DFT results

## Na2La4Ta2S11O (P1)
PBEsol results
mean high-frequency relative permittivity: 8.244
directionally averaged long-wavelength refractive index: 2.871

## CrMn2Ni (Fm-3m), +3.6% biaxial strain in the (001) plane
MEAM (force field) results
volume per atom: 12.2 Å3/atom

## InGaScP3 (P63mc)
PBEsol results
remark: doubtful
average electron effective mass: 0.51 m₀

## Cd3MgSe2Te2 (P3m1)
LDA results
hole effective mass (harmonic mean over directions): 0.219 m₀

## CdNSe3 (R-3)
HSE06+D3(BJ) results
volume per atom: 20.0 Å3/atom

## NbAl (Cmmm)
PET-MAD-S 1.6 (machine-learned potential) results
ΔE_f: -0.34 eV/atom

## gamma-CuBr (F-43m), at 2 GPa
MS0 results
volume per atom: 21.7 Å3/atom
experiment: CuBr (F-43m) at ambient pressure: volume 23.09 Å³/atom (diffraction)

## CuV2Te4 (C2/m)
r2SCAN+rVV10 results
DOS near E_F (about ±0.2 eV): 0.411 states/eV per atom
spin polarisation near the Fermi level: 25.46 %
maximum atom-resolved spin moment: 2.089 μB